Calculated properties

Q: What does r²SCAN give for PbF4 (I-42m)?
A: The calculated E$_{g}$ is 0.6 eV.

Task: estimate the r²SCAN result for H$_{4}$Li$_{2}$Zn (Fd$\bar{3}$m).
Answer: calculated E$_{g}$ 3.2 eV

Task: estimate the G0W0 with spin-orbit coupling result for H$_{6}$LaNaOs (F$\bar{4}$3m).
Answer: calculated E$_{g}$ 3.9 eV

Task: estimate the HSE06 result for Ge$_{3}$Rh$_{2}$Te$_{3}$ (R$\bar{3}$).
Answer: calculated E$_{g}$ 0.7 eV

Q: What does HSE06 give for ordered Rb$_{0.5}$K$_{1.5}$PtC$_{2}$ (P2$_{1}$/m)?
A: The calculated E$_{g}$ is 1.8 eV.

Task: estimate the r²SCAN result for GePdTh (P6$_{3}$mc).
Answer: calculated E$_{g}$ 0.0 eV

Q: What does r²SCAN give for Li2SrSiS4 (I-42m)?
A: The calculated E$_{g}$ is 3.2 eV.
As measured, it has a band gap of 3.94 eV (powder, 295 K, diffuse reflectance).

Task: estimate the HSE06 result for BaSe$_{3}$Zr (P$\bar{1}$).
Answer: calculated E$_{g}$ 2.2 eV

Task: estimate the r²SCAN+U result for β-Fe$_{2}$Mo$_{3}$O$_{12}$.
Answer: calculated E$_{g}$ 2.9 eV

Task: estimate the HSEsol result for LiPSi (Imm2).
Answer: calculated E$_{g}$ 0.7 eV

Task: estimate the r²SCAN result for KO$_{4}$PbV (P$\bar{3}$m1).
Answer: calculated E$_{g}$ 3.2 eV

Q: What does r²SCAN+U+rVV10 give for F$_{6}$Mn$_{2}$V (P4$_{2}$/mnm)?
A: The calculated E$_{g}$ is 1.9 eV.